First-principles data

Compound, Symmetry, Case, lab value, Functional, Remark, Result
tantalum molybdenum carbide (TaMoC2), Pmm2, -, -, r2SCAN, -, density of states within about 0.2 eV of the Fermi level 0.597 states/eV per atom; mean Fermi velocity 3.787 10⁵ m/s
intermetallic Cu2AuSn, Fm-3m, -, -, r2SCAN, -, density of states within about 0.2 eV of the Fermi level 0.246 states/eV per atom; mean Fermi velocity 11.82 10⁵ m/s
intermetallic Zr3Cu4Pb2, P-62m, -, -, PBE, -, density of states within about 0.2 eV of the Fermi level 0.439 states/eV per atom
LaFeNi4, P-6m2, -, "LaFeNi4 (alloy, P6/mmm): ordered moment = 2.11 μB (for Fe, 20 K, neutron powder diffraction)", PBEsol, -, density of states within about 0.2 eV of the Fermi level 1.006 states/eV per atom; spin polarisation near the Fermi level -55.88 %; largest spin moment on one atom 2.510 μB
Ni3Sn4, C2/m, -, -, PBE, -, density of states within about 0.2 eV of the Fermi level 0.460 states/eV per atom
hafnium niobium oxide (HfNbO4), P-4m2, -2% equibiaxial strain in (001), -, rev-vdW-DF2, "doubtful: the average over energy may be far from the value at the Fermi level itself, and can even change the other way", density of states within about 0.2 eV of the Fermi level 0.672 states/eV per atom
Fe5Ni, C2/m, -1.2% uniaxial strain along [010], -, PBEsol, -, "density of states within about 0.2 eV of the Fermi level 1.080 states/eV per atom; spin polarisation near the Fermi level -31.95 %; largest spin moment on one atom 2.472 μB; energy relative to the unstrained cell 0.384 meV/atom; uniaxial stress, positive in tension -0.796 GPa"
intermetallic In2CuSn, C2/m, P = 1 GPa, -, PBEsol, -, density of states within about 0.2 eV of the Fermi level 0.386 states/eV per atom; mean Fermi velocity 11.16 10⁵ m/s